Relaxed structures from a DFT study of Ir on Ta's site in SrBi2Ta2O9 (Cmc21)

They can include metastable forms and reference structures, such as a clean host or a free molecule. Learned potentials proposed many of the starting structures, and made any amorphous part.

A periodic cell (Bi36IrO162Sr18Ta35, charge +1, atomic moments summing to 2.7 μB), relaxed in r2SCAN:
252
Lattice="12.5713 8.3291 0 12.5713 -8.3291 0 0 0 -16.6749" pbc="T T T"
Bi 5.044 1.55 -16.363
Bi 7.538 -1.211 -16.295
Bi 17.587 -1.206 -16.302
Bi 20.079 1.561 -16.335
Bi 7.525 4.338 -16.291
Bi 17.593 4.347 -16.304
O 10.46 -2.711 -15.513
O 14.689 -2.715 -15.509
O 2.153 0.086 -15.485
O 23.044 0.077 -15.506
O 10.455 2.851 -15.518
O 14.688 2.852 -15.516
O 10.871 -5.521 -15.393
O 14.286 -5.531 -15.374
O 10.874 0.047 -15.402
O 14.269 0.046 -15.402
O 10.871 5.601 -15.401
O 14.274 5.607 -15.397
O 6.295 -2.683 -15.102
O 18.822 -2.693 -15.095
O 6.26 0.097 -15.111
O 18.863 0.091 -15.111
O 6.26 2.853 -15.105
O 18.834 2.869 -15.114
O 12.62 -7.217 -14.075
O 12.572 -1.634 -14.084
O 8.619 -1.009 -14.117
O 16.518 -1.008 -14.112
O 3.854 1.719 -14.072
O 21.161 1.745 -14.078
O 12.571 3.924 -14.082
O 8.616 4.545 -14.114
O 16.521 4.549 -14.109
Ir 14.591 -6.936 -14.033
Sr 12.568 -4.15 -13.999
Ta 10.468 -1.373 -14.011
Ta 14.668 -1.373 -14.01
Sr 12.569 1.399 -13.99
Ta 22.981 1.409 -14.014
Ta 10.465 4.174 -14.011
Ta 14.673 4.176 -14.012
Sr 12.562 6.931 -13.997
Bi 7.514 -4.317 -13.526
Bi 17.606 -4.3 -13.515
Bi 5.015 -1.554 -13.524
Bi 20.104 -1.554 -13.526
Bi 7.529 1.221 -13.53
Bi 17.596 1.216 -13.521
O 2.147 -0.042 -12.756
O 10.462 -2.857 -12.741
O 14.687 -2.865 -12.746
O 23.042 -0.074 -12.745
O 10.456 2.695 -12.741
O 14.685 2.702 -12.735
O 10.881 -5.615 -12.634
O 14.264 -5.638 -12.649
O 10.871 -0.057 -12.621
O 14.269 -0.057 -12.619
O 10.87 5.497 -12.623
O 14.272 5.514 -12.632
O 6.292 -2.861 -12.331
O 18.832 -2.867 -12.334
O 6.262 -0.087 -12.332
O 18.869 -0.09 -12.328
O 6.283 2.682 -12.341
O 18.829 2.695 -12.328
O 16.514 -4.557 -11.347
O 8.624 -4.548 -11.341
O 12.585 -3.941 -11.327
O 3.946 -1.767 -11.342
O 21.192 -1.766 -11.345
O 8.619 1.007 -11.335
O 16.517 1.003 -11.331
O 12.571 1.63 -11.305
O 12.578 7.189 -11.322
Sr 12.567 -6.952 -11.213
Ta 10.468 -4.18 -11.238
Ta 14.67 -4.165 -11.226
Sr 12.567 -1.399 -11.213
Ta 10.467 1.375 -11.232
Ta 14.668 1.377 -11.229
Sr 12.572 4.153 -11.217
Ta 10.468 6.929 -11.236
Ta 14.665 6.93 -11.234
Bi 7.536 -1.204 -10.746
Bi 17.595 -1.199 -10.736
Bi 5.023 1.567 -10.744
Bi 20.106 1.573 -10.744
Bi 7.543 4.341 -10.732
Bi 17.594 4.346 -10.742
O 10.471 -2.708 -9.964
O 14.698 -2.709 -9.963
O 2.111 0.083 -9.968
O 23.031 0.075 -9.963
O 10.457 2.853 -9.961
O 14.686 2.855 -9.958
O 14.268 -5.507 -9.855
O 14.28 5.618 -9.852
O 10.875 -5.503 -9.85
O 14.268 0.048 -9.842
O 10.875 0.051 -9.843
O 10.879 5.608 -9.849
O 6.298 -2.679 -9.55
O 18.842 -2.677 -9.55
O 6.298 2.873 -9.55
O 6.269 0.097 -9.548
O 18.869 0.1 -9.545
O 18.838 2.876 -9.548
O 8.626 -1.007 -8.557
O 16.517 -1.003 -8.553
O 3.947 1.776 -8.554
O 21.193 1.776 -8.559
O 8.625 4.552 -8.566
O 16.517 4.555 -8.552
O 12.571 -7.182 -8.525
Ta 10.469 -6.927 -8.455
Ta 14.669 -6.926 -8.453
O 12.576 -1.637 -8.53
Ta 10.473 -1.375 -8.453
O 12.575 3.929 -8.534
Ta 10.475 4.18 -8.455
Sr 12.568 -4.158 -8.429
Ta 14.668 -1.369 -8.445
Sr 12.57 1.401 -8.434
Ta 14.671 4.179 -8.449
Sr 12.569 6.955 -8.43
Bi 7.54 -4.335 -7.966
Bi 17.6 -4.339 -7.961
Bi 5.03 -1.56 -7.967
Bi 20.111 -1.558 -7.964
Bi 7.542 1.212 -7.966
Bi 17.6 1.219 -7.962
O 10.457 -2.855 -7.181
O 14.688 -2.854 -7.18
O 2.115 -0.076 -7.181
O 23.025 -0.078 -7.182
O 10.461 2.7 -7.182
O 14.688 2.701 -7.179
O 10.871 -5.606 -7.065
O 14.268 -5.603 -7.067
O 10.878 -0.055 -7.064
O 14.269 -0.054 -7.06
O 10.873 5.5 -7.064
O 14.267 5.501 -7.064
O 6.3 -2.866 -6.769
O 18.843 -2.867 -6.768
O 6.274 -0.092 -6.767
O 18.87 -0.089 -6.768
O 6.302 2.684 -6.768
O 18.841 2.688 -6.769
O 8.62 -4.55 -5.772
O 16.52 -4.554 -5.77
O 3.947 -1.774 -5.772
O 21.193 -1.776 -5.772
O 8.627 1.003 -5.772
O 16.517 1.003 -5.769
Sr 12.569 -6.95 -5.652
Ta 10.468 -4.177 -5.674
Ta 14.671 -4.177 -5.673
O 12.571 -3.925 -5.742
Ta 10.474 1.376 -5.673
Ta 14.671 1.38 -5.669
O 12.575 1.631 -5.744
Ta 10.47 6.929 -5.673
Ta 14.671 6.93 -5.673
O 12.571 7.184 -5.745
Sr 12.569 -1.401 -5.649
Sr 12.57 4.158 -5.648
Bi 7.542 -1.214 -5.189
Bi 17.602 -1.21 -5.189
Bi 5.034 1.564 -5.186
Bi 20.111 1.566 -5.186
Bi 7.545 4.345 -5.188
Bi 17.6 4.342 -5.193
O 10.454 -2.702 -4.397
O 14.687 -2.704 -4.395
O 2.116 0.071 -4.391
O 23.025 0.075 -4.397
O 10.462 2.853 -4.398
O 14.689 2.856 -4.396
O 10.87 -5.504 -4.284
O 14.269 -5.503 -4.282
O 10.876 0.05 -4.281
O 14.27 0.051 -4.279
O 10.874 5.604 -4.284
O 14.268 5.605 -4.282
O 6.301 -2.686 -3.991
O 18.841 -2.686 -3.988
O 6.275 0.089 -3.988
O 18.87 0.09 -3.988
O 6.304 2.87 -3.987
O 18.838 2.87 -3.99
O 12.57 -7.184 -2.961
O 12.574 -1.639 -2.961
O 8.623 -1.003 -2.981
O 16.519 -1.006 -2.988
O 3.949 1.777 -2.986
O 21.19 1.774 -2.987
O 12.576 3.93 -2.954
O 8.624 4.554 -2.988
O 16.52 4.557 -2.988
Ta 10.466 -6.927 -2.895
Ta 14.672 -6.924 -2.895
Sr 12.567 -4.159 -2.875
Ta 10.473 -1.375 -2.892
Ta 14.67 -1.371 -2.896
Sr 12.57 1.403 -2.868
Ta 10.471 4.181 -2.892
Ta 14.672 4.181 -2.892
Sr 12.569 6.954 -2.873
Bi 7.535 -4.335 -2.417
Bi 17.603 -4.334 -2.424
Bi 5.026 -1.57 -2.412
Bi 20.109 -1.568 -2.405
Bi 7.548 1.203 -2.415
Bi 17.593 1.21 -2.418
O 10.469 -2.859 -1.613
O 14.694 -2.86 -1.609
O 2.113 -0.06 -1.599
O 23.028 -0.076 -1.614
O 10.458 2.699 -1.622
O 14.688 2.701 -1.62
O 10.874 -5.606 -1.503
O 14.264 -5.606 -1.499
O 10.877 -0.055 -1.503
O 14.267 -0.057 -1.502
O 10.876 5.506 -1.5
O 14.281 5.514 -1.493
O 6.3 -2.864 -1.213
O 18.84 -2.873 -1.21
O 6.255 -0.075 -1.204
O 18.867 -0.085 -1.209
O 6.291 2.673 -1.215
O 18.833 2.686 -1.218
O 8.62 -4.555 -0.209
O 16.518 -4.566 -0.217
O 12.581 -3.948 -0.156
O 3.951 -1.767 -0.213
O 21.19 -1.777 -0.197
O 8.622 1 -0.217
O 16.517 0.997 -0.215
O 12.572 1.631 -0.185
O 12.579 7.189 -0.169
Sr 12.566 -6.95 -0.106
Ta 10.462 -4.182 -0.115
Ta 14.678 -4.172 -0.126
Sr 12.568 -1.404 -0.091
Ta 10.47 1.375 -0.115
Ta 14.669 1.376 -0.115
Sr 12.572 4.154 -0.09
Ta 10.465 6.926 -0.113
Ta 14.672 6.931 -0.113

A periodic cell (Bi36IrO162Sr18Ta35, charge +3, atomic moments summing to 0.9 μB), relaxed in r2SCAN:
252
Lattice="12.5713 8.3291 0 12.5713 -8.3291 0 0 0 -16.6749" pbc="T T T"
Bi 20.038 1.541 -16.382
Bi 5.095 1.561 -16.395
Bi 7.539 -1.216 -16.289
Bi 17.562 -1.199 -16.302
Bi 17.59 4.343 -16.314
Bi 7.542 4.354 -16.289
O 10.481 -2.736 -15.501
O 14.7 -2.722 -15.52
O 2.194 0.137 -15.525
O 23.068 0.067 -15.485
O 10.46 2.838 -15.511
O 14.698 2.857 -15.523
O 10.875 -5.55 -15.392
O 14.276 -5.542 -15.351
O 10.869 0.036 -15.41
O 14.277 0.043 -15.405
O 10.868 5.589 -15.411
O 14.297 5.624 -15.392
O 6.297 -2.695 -15.104
O 18.818 -2.693 -15.093
O 6.26 0.103 -15.121
O 18.854 0.082 -15.118
O 6.278 2.856 -15.117
O 18.82 2.855 -15.123
O 12.707 -7.238 -14.096
Ir 14.6 -6.951 -14.064
O 12.578 -1.626 -14.092
O 8.615 -1.037 -14.137
O 16.524 -1.021 -14.127
O 3.812 1.749 -14.148
O 12.579 3.935 -14.087
O 8.616 4.543 -14.127
O 16.53 4.554 -14.106
Sr 12.56 -4.131 -14.011
Ta 10.468 -1.378 -14.018
Ta 14.669 -1.379 -14.017
Sr 12.571 1.394 -13.997
Ta 22.926 1.41 -14.018
O 21.123 1.705 -14.024
Ta 10.46 4.164 -14.017
Ta 14.679 4.17 -14.014
Sr 12.544 6.89 -14.013
Bi 7.487 -4.31 -13.551
Bi 17.635 -4.273 -13.518
Bi 5.002 -1.569 -13.514
Bi 20.091 -1.529 -13.543
Bi 7.535 1.222 -13.519
Bi 17.587 1.222 -13.523
O 14.684 -2.885 -12.768
O 2.221 -0.037 -12.844
O 14.292 -5.696 -12.667
O 10.908 -5.624 -12.652
O 10.487 -2.857 -12.736
O 23.096 -0.063 -12.747
O 10.465 2.699 -12.736
O 14.688 2.7 -12.737
O 10.861 -0.059 -12.629
O 14.287 -0.067 -12.618
O 10.87 5.5 -12.628
O 14.285 5.513 -12.631
O 6.28 2.671 -12.358
O 6.29 -2.867 -12.337
O 18.834 -2.86 -12.343
O 6.263 -0.096 -12.341
O 18.864 -0.085 -12.333
O 18.812 2.703 -12.328
O 8.628 -4.551 -11.351
O 16.499 -4.595 -11.425
O 3.947 -1.741 -11.381
O 12.634 7.221 -11.385
O 12.616 -3.964 -11.344
O 21.198 -1.728 -11.344
O 8.616 1.014 -11.341
O 16.523 1.006 -11.328
O 12.575 1.611 -11.312
Sr 12.556 -6.942 -11.181
Ta 10.46 -4.188 -11.247
Ta 14.659 -4.145 -11.216
Sr 12.562 -1.395 -11.219
Ta 10.468 1.368 -11.236
Ta 14.67 1.371 -11.231
Sr 12.573 4.128 -11.23
Ta 10.464 6.926 -11.248
Ta 14.655 6.894 -11.199
Bi 20.099 1.562 -10.759
Bi 7.535 -1.213 -10.75
Bi 17.584 -1.194 -10.728
Bi 5.023 1.558 -10.736
Bi 7.549 4.333 -10.712
Bi 17.601 4.324 -10.742
O 10.495 -2.725 -9.965
O 14.738 -2.701 -9.978
O 2.125 0.107 -10.012
O 23.072 0.067 -9.963
O 10.473 2.847 -9.962
O 14.682 2.859 -9.964
O 10.879 -5.508 -9.857
O 14.288 -5.498 -9.854
O 10.917 5.616 -9.868
O 10.871 0.042 -9.849
O 14.277 0.049 -9.839
O 14.285 5.625 -9.838
O 6.297 -2.685 -9.557
O 18.843 -2.674 -9.553
O 6.298 2.877 -9.558
O 18.835 2.871 -9.554
O 6.272 0.093 -9.549
O 18.868 0.101 -9.546
O 8.629 -1.026 -8.563
O 16.521 -1 -8.553
O 3.959 1.766 -8.56
O 21.193 1.761 -8.574
O 16.516 4.549 -8.556
O 8.641 4.557 -8.602
O 12.583 -7.175 -8.526
Ta 10.465 -6.93 -8.457
Ta 14.678 -6.931 -8.457
O 12.591 -1.643 -8.542
Ta 10.474 -1.382 -8.458
O 12.583 3.926 -8.535
Ta 10.491 4.176 -8.463
Sr 12.564 -4.167 -8.418
Ta 14.669 -1.366 -8.437
Sr 12.566 1.393 -8.44
Ta 14.676 4.151 -8.433
Sr 12.563 6.958 -8.405
Bi 7.543 -4.337 -7.97
Bi 17.601 -4.343 -7.951
Bi 5.031 -1.562 -7.972
Bi 20.109 -1.55 -7.972
Bi 7.546 1.207 -7.963
Bi 17.601 1.22 -7.968
O 10.47 -2.851 -7.174
O 14.694 -2.863 -7.188
O 2.122 -0.097 -7.207
O 23.027 -0.075 -7.178
O 10.466 2.709 -7.179
O 14.703 2.684 -7.179
O 10.865 -5.606 -7.071
O 14.287 -5.612 -7.068
O 10.883 -0.056 -7.073
O 14.271 -0.061 -7.054
O 10.868 5.502 -7.074
O 14.27 5.487 -7.062
O 6.303 -2.87 -6.773
O 18.85 -2.87 -6.771
O 6.279 -0.101 -6.768
O 18.87 -0.089 -6.771
O 6.308 2.678 -6.768
O 18.841 2.687 -6.772
O 16.528 -4.556 -5.763
O 8.616 -4.547 -5.777
O 3.953 -1.779 -5.777
O 21.19 -1.782 -5.767
O 8.632 0.998 -5.778
O 16.517 0.987 -5.761
Sr 12.57 -6.951 -5.657
Ta 10.464 -4.183 -5.677
Ta 14.676 -4.182 -5.676
O 12.575 -3.938 -5.739
Sr 12.563 -1.414 -5.651
Ta 10.478 1.372 -5.676
Ta 14.672 1.366 -5.668
O 12.58 1.629 -5.745
Ta 10.467 6.923 -5.676
Ta 14.675 6.922 -5.679
O 12.571 7.181 -5.746
Sr 12.562 4.157 -5.649
Bi 7.54 -1.227 -5.205
Bi 17.599 -1.215 -5.206
Bi 5.035 1.557 -5.188
Bi 20.108 1.557 -5.191
Bi 7.551 4.346 -5.197
Bi 17.602 4.334 -5.212
O 10.453 -2.714 -4.386
O 14.691 -2.703 -4.401
O 2.119 0.072 -4.407
O 23.022 0.061 -4.388
O 10.466 2.843 -4.389
O 14.7 2.852 -4.401
O 10.86 -5.514 -4.29
O 14.276 -5.505 -4.286
O 10.876 0.038 -4.286
O 14.264 0.048 -4.277
O 10.874 5.595 -4.291
O 14.275 5.603 -4.284
O 6.305 -2.703 -4
O 18.832 -2.7 -3.988
O 6.281 0.076 -3.991
O 18.87 0.076 -3.992
O 6.306 2.868 -3.984
O 18.832 2.861 -3.995
O 12.569 -7.182 -2.965
O 12.58 -1.649 -2.954
O 8.624 -1.002 -2.96
O 16.519 -1.002 -2.995
O 3.954 1.772 -2.991
O 21.182 1.762 -2.984
O 12.582 3.934 -2.954
O 8.627 4.557 -2.988
O 16.517 4.569 -2.981
Ta 14.675 -6.93 -2.906
Sr 12.56 -4.17 -2.895
Ta 10.475 -1.379 -2.893
Ta 14.67 -1.366 -2.908
Sr 12.565 1.401 -2.867
Ta 23.029 1.397 -2.903
Ta 10.47 4.18 -2.894
Ta 14.673 4.162 -2.911
Sr 12.566 6.954 -2.895
Bi 17.614 -4.335 -2.453
Bi 7.519 -4.333 -2.439
Bi 5.015 -1.588 -2.431
Bi 20.095 -1.572 -2.421
Bi 7.559 1.178 -2.433
Bi 17.58 1.2 -2.438
O 10.485 -2.855 -1.594
O 14.725 -2.873 -1.618
O 2.113 -0.071 -1.615
O 23.043 -0.062 -1.595
O 10.467 2.71 -1.612
O 14.694 2.697 -1.625
O 10.868 -5.598 -1.512
O 14.264 -5.615 -1.505
O 14.273 -0.065 -1.504
O 10.885 -0.05 -1.512
O 10.882 5.522 -1.503
O 14.274 5.508 -1.496
O 6.298 -2.861 -1.225
O 18.838 -2.88 -1.219
O 18.866 -0.074 -1.211
O 6.226 -0.047 -1.195
O 6.293 2.665 -1.222
O 18.819 2.689 -1.228
Sr 12.55 -6.952 -0.153
O 8.614 -4.551 -0.198
O 16.501 -4.65 -0.184
Ta 14.667 -4.16 -0.155
O 3.956 -1.77 -0.227
O 21.184 -1.761 -0.173
O 8.624 0.992 -0.232
O 16.519 0.983 -0.217
O 12.579 1.623 -0.181
Ta 14.671 6.895 -0.155
Ta 10.446 -4.193 -0.121
O 12.602 -3.974 -0.143
Sr 12.563 -1.405 -0.097
Ta 10.469 1.367 -0.119
Ta 14.669 1.371 -0.118
Sr 12.568 4.14 -0.095
Ta 10.457 6.923 -0.114
O 12.6 7.201 -0.135

A periodic cell (Bi16IrO72Sr8Ta15, charge +4), relaxed in HSE06 with forces of up to 0.11 eV/Å left:
112
Lattice="0 0 -11.1166 0 11.1055 -5.5583 12.5713 -2.7764 0" pbc="T T T"
O 10.539 8.382 -15.457
O 1.661 8.333 -15.438
O 6.134 8.626 -15.052
O 8.642 4.522 -14.092
O 0.047 6.673 -14.095
Ta 10.486 4.161 -14.018
Ta 1.998 6.979 -13.972
Sr 12.534 6.955 -14.043
O 3.915 7.61 -14.02
Bi 4.985 4.025 -13.453
Bi 7.645 6.609 -13.422
Bi 5.141 9.214 -13.324
O 10.504 2.731 -12.697
O 2.136 5.522 -12.714
O 10.922 5.521 -12.666
O 10.586 8.304 -12.73
O 1.694 2.748 -12.637
O 1.619 8.308 -12.639
O 6.24 2.609 -12.377
O 6.358 5.33 -12.313
O 6.345 8.046 -12.22
O 3.901 9.467 -11.681
O 3.933 3.799 -11.38
O 8.682 6.534 -11.35
Sr 12.566 -1.38 -11.273
O 8.646 0.973 -11.326
O 0.014 4.375 -11.287
O 0.067 9.986 -11.299
Ta 10.476 1.375 -11.228
Sr 12.564 4.124 -11.191
Ta 2.081 4.152 -11.21
Ta 10.497 6.922 -11.241
Ta 2.01 9.72 -11.219
Bi 5.043 1.575 -10.897
Bi 7.527 -1.083 -10.814
Bi 7.544 4.274 -10.629
Bi 5.045 6.99 -10.535
O 2.092 0.012 -9.855
O 10.875 0.004 -9.853
O 10.488 2.813 -9.917
O 2.119 5.632 -9.943
O 10.914 5.592 -9.88
O 1.823 8.4 -9.881
O 10.5 8.364 -9.947
O 1.726 2.826 -9.83
O 6.291 0.218 -9.709
O 6.199 2.857 -9.561
O 6.319 5.636 -9.508
O 6.257 8.442 -9.495
O 0.163 1.212 -8.619
O 3.66 1.685 -8.59
Ta 10.351 -1.343 -8.465
O 8.572 -1.047 -8.535
O 8.654 4.542 -8.539
O 0.042 6.748 -8.546
O 3.968 7.273 -8.498
Ir 1.97 1.396 -8.448
Sr 12.564 1.431 -8.442
Ta 10.491 4.19 -8.447
Ta 2.085 6.936 -8.416
Sr 0.011 9.728 -8.419
Bi 7.373 1.244 -8.051
Bi 4.957 9.482 -7.873
Bi 4.996 4.063 -7.84
Bi 7.572 6.765 -7.824
O 2.003 0.054 -7.171
O 2.109 5.495 -7.158
O 10.915 -0.039 -7.111
O 1.687 2.688 -7.104
O 10.55 2.746 -7.145
O 10.886 5.539 -7.086
O 1.713 8.309 -7.08
O 10.477 8.29 -7.147
O 6.089 -0.213 -7.027
O 6.168 2.593 -6.821
O 6.261 5.425 -6.751
O 6.249 8.203 -6.69
O 3.903 3.736 -5.855
O 8.632 1.01 -5.784
O 8.649 6.572 -5.78
O 3.911 9.334 -5.788
Ta 10.429 1.362 -5.694
Sr 12.547 4.148 -5.688
O 0.073 4.382 -5.729
Ta 10.494 6.937 -5.666
O 0.005 9.963 -5.732
Sr 12.559 -1.364 -5.619
Ta 2.056 4.191 -5.612
Ta 2.064 9.713 -5.644
Bi 4.933 1.605 -5.097
Bi 7.507 4.358 -5.104
Bi 4.983 7.183 -5.12
Bi 7.566 -1.248 -5.015
O 2.157 0.05 -4.368
O 10.499 2.811 -4.367
O 2.241 5.625 -4.362
O 10.871 0.032 -4.321
O 1.728 2.818 -4.283
O 10.879 5.57 -4.307
O 6.293 0.154 -4.057
O 6.243 2.912 -3.988
O 6.308 5.745 -3.993
O 8.629 -1.061 -3.068
O 12.57 -1.617 -2.975
O 3.94 1.781 -2.972
Ta 10.505 -1.382 -2.904
Ta 2.097 1.404 -2.868
Sr 12.548 1.367 -2.873
Bi 7.491 1.246 -2.486
O 2.086 -0.033 -1.568
O 10.854 -0.036 -1.537
O 6.278 -0.101 -1.284

A periodic cell (Bi16IrO72Sr8Ta15, charge +3, net moment 1 μB), relaxed in HSE06 with forces of up to 0.14 eV/Å left:
112
Lattice="0 0 -11.1166 0 11.1055 -5.5583 12.5713 -2.7764 0" pbc="T T T"
O 10.549 8.363 -15.465
O 1.716 8.347 -15.412
O 6.25 8.467 -15.123
O 8.664 4.492 -14.144
O 0.046 6.677 -14.065
O 3.936 7.306 -14.138
Ta 10.5 4.159 -14.014
Sr 12.551 6.918 -14.036
Ta 2.086 6.957 -14.001
Bi 5.059 4.029 -13.535
Bi 7.504 6.788 -13.467
Bi 4.977 9.527 -13.433
O 10.543 2.714 -12.696
O 2.188 5.448 -12.701
O 10.895 5.512 -12.66
O 10.543 8.295 -12.732
O 1.685 2.714 -12.645
O 1.718 8.282 -12.643
O 6.258 2.645 -12.357
O 6.303 5.43 -12.325
O 6.253 8.208 -12.329
O 3.916 9.373 -11.396
O 0.077 10.001 -11.406
Sr 12.551 -1.418 -11.256
O 8.643 1.032 -11.346
O 3.913 3.541 -11.265
O 0.072 4.356 -11.262
O 8.672 6.581 -11.338
Ta 10.5 6.934 -11.257
Ta 10.45 1.357 -11.239
Ta 2.045 4.14 -11.245
Sr 12.555 4.119 -11.238
Ta 2.06 9.657 -11.172
Bi 7.414 -1.223 -10.786
Bi 5.139 1.721 -10.775
Bi 7.588 4.42 -10.657
Bi 5.035 7.124 -10.671
O 2.144 0.069 -9.954
O 10.883 -0.011 -9.862
O 10.522 2.804 -9.934
O 2.166 5.576 -9.938
O 10.95 5.59 -9.9
O 1.712 8.373 -9.857
O 10.515 8.359 -9.933
O 1.658 2.747 -9.822
O 6.212 0.188 -9.616
O 6.253 8.484 -9.562
O 6.269 2.954 -9.532
O 6.33 5.731 -9.536
O 3.74 1.791 -8.678
O 8.69 4.571 -8.596
Ta 10.359 -1.362 -8.477
O 8.574 -1.079 -8.534
O 0.158 1.135 -8.529
Ir 2.023 1.359 -8.495
Ta 10.518 4.183 -8.471
O 0.051 6.697 -8.545
O 3.929 7.348 -8.547
Sr 12.564 1.381 -8.449
Ta 2.091 6.901 -8.426
Sr 12.56 6.961 -8.417
Bi 7.488 1.269 -7.868
Bi 7.554 6.822 -7.891
Bi 4.959 9.511 -7.927
Bi 5.051 4.111 -7.835
O 2.224 -0.005 -7.318
O 10.524 2.745 -7.162
O 2.139 5.448 -7.183
O 10.873 -0.048 -7.123
O 1.739 2.641 -7.119
O 10.904 5.524 -7.093
O 1.697 8.265 -7.064
O 10.493 8.28 -7.147
O 6.274 -0.12 -6.797
O 6.234 2.665 -6.783
O 6.314 5.478 -6.768
O 6.285 8.274 -6.769
O 8.643 1.076 -5.834
O 3.939 3.788 -5.805
O 0.044 4.346 -5.807
O 8.657 6.577 -5.761
O 3.925 9.299 -5.811
Sr 12.543 -1.381 -5.659
Ta 10.486 1.372 -5.702
Sr 12.564 4.129 -5.666
Ta 10.496 6.919 -5.672
Ta 2.083 9.685 -5.689
O 0.027 9.946 -5.73
Ta 2.086 4.147 -5.648
Bi 7.495 -1.208 -5.154
Bi 4.985 1.592 -5.097
Bi 7.562 4.373 -5.084
Bi 4.99 7.146 -5.106
O 2.107 0.075 -4.441
O 10.544 2.792 -4.376
O 2.111 5.57 -4.384
O 10.863 0.021 -4.334
O 1.698 2.788 -4.329
O 10.899 5.553 -4.317
O 6.305 0.156 -4.01
O 6.255 2.928 -3.977
O 6.283 5.67 -3.96
O 8.643 -0.997 -2.988
O 0.004 1.157 -2.973
O 3.919 1.78 -3.019
Ta 10.484 -1.379 -2.901
Ta 2.081 1.392 -2.896
Sr 12.555 1.378 -2.905
Bi 7.546 1.163 -2.411
O 2.11 -0.092 -1.638
O 10.891 -0.03 -1.532
O 6.23 -0.066 -1.222

A periodic cell (Bi16IrO72Sr8Ta15, charge +2, net moment 2 μB), relaxed in HSE06 with forces of up to 0.13 eV/Å left:
112
Lattice="0 0 -11.1166 0 11.1055 -5.5583 12.5713 -2.7764 0" pbc="T T T"
O 10.529 8.372 -15.474
O 1.705 8.372 -15.414
O 6.255 8.475 -15.112
O 8.66 4.5 -14.148
O 0.029 6.694 -14.096
O 3.925 7.315 -14.128
Ta 10.498 4.164 -14.019
Sr 12.547 6.92 -14.009
Ta 2.084 6.973 -13.995
Bi 5.02 3.997 -13.477
Bi 7.519 6.765 -13.458
Bi 5.015 9.542 -13.45
O 1.684 2.739 -12.651
O 10.522 2.717 -12.711
O 2.116 5.486 -12.716
O 10.887 5.505 -12.656
O 10.516 8.281 -12.725
O 1.697 8.291 -12.644
O 6.236 2.613 -12.35
O 6.311 5.405 -12.331
O 6.257 8.193 -12.334
O 3.915 3.742 -11.353
O 3.919 9.333 -11.357
Sr 12.553 -1.392 -11.261
O 8.654 1.024 -11.347
Ta 2.084 4.156 -11.25
O 0.028 4.37 -11.27
O 8.657 6.556 -11.337
O 0.027 9.959 -11.335
Ta 10.475 1.371 -11.235
Sr 12.564 4.139 -11.225
Ta 10.488 6.927 -11.243
Ta 2.075 9.704 -11.22
Bi 5.07 1.591 -10.789
Bi 7.479 -1.201 -10.728
Bi 7.542 4.374 -10.663
Bi 5.021 7.146 -10.688
O 10.88 -0.002 -9.862
O 2.111 0.107 -9.906
O 10.509 2.811 -9.924
O 2.119 5.602 -9.943
O 10.907 5.582 -9.882
O 1.711 8.379 -9.871
O 10.495 8.365 -9.935
O 1.696 2.775 -9.838
O 6.296 0.156 -9.575
O 6.225 2.91 -9.558
O 6.261 8.472 -9.556
O 6.305 5.702 -9.537
O 3.754 1.685 -8.559
O 8.665 4.552 -8.572
O 3.921 7.344 -8.551
Ta 10.394 -1.37 -8.466
O 8.604 -1.061 -8.517
O 0.117 1.102 -8.52
Ir 2.001 1.374 -8.495
Sr 12.559 1.417 -8.474
Ta 10.496 4.186 -8.459
O 0.029 6.722 -8.529
Ta 2.087 6.933 -8.463
Sr 12.564 6.959 -8.451
Bi 7.489 1.242 -7.928
Bi 5.059 4.069 -7.89
Bi 7.538 6.794 -7.908
Bi 5.009 9.519 -7.926
O 2.154 -0.035 -7.222
O 1.714 2.636 -7.166
O 10.517 2.733 -7.161
O 2.111 5.473 -7.189
O 10.496 8.284 -7.152
O 10.914 -0.055 -7.117
O 10.9 5.531 -7.087
O 1.702 8.292 -7.068
O 6.292 -0.122 -6.78
O 6.23 2.644 -6.803
O 6.3 5.443 -6.786
O 6.271 8.231 -6.772
O 8.662 1.02 -5.806
O 3.896 3.75 -5.847
O 0.048 4.36 -5.807
O 8.652 6.585 -5.773
O 3.916 9.345 -5.776
Sr 12.557 -1.412 -5.656
Ta 10.486 1.364 -5.696
Sr 12.556 4.144 -5.67
Ta 10.484 6.929 -5.676
Ta 2.073 9.677 -5.708
O 0.027 9.971 -5.715
Ta 2.072 4.191 -5.646
Bi 7.525 -1.188 -5.141
Bi 5.013 1.592 -5.123
Bi 7.549 4.364 -5.093
Bi 5.012 7.152 -5.104
O 2.099 0.062 -4.4
O 10.537 2.795 -4.385
O 2.13 5.598 -4.392
O 10.891 0.02 -4.33
O 1.693 2.804 -4.333
O 10.886 5.568 -4.319
O 6.304 0.142 -3.994
O 6.257 2.926 -3.994
O 6.301 5.697 -3.989
O 8.649 -1 -3.002
O 0.005 1.153 -2.97
O 3.916 1.783 -3.011
Ta 10.486 -1.374 -2.902
Ta 2.081 1.407 -2.899
Sr 12.556 1.392 -2.884
Bi 7.544 1.186 -2.384
O 2.099 -0.052 -1.599
O 10.884 -0.032 -1.534
O 6.276 -0.103 -1.212
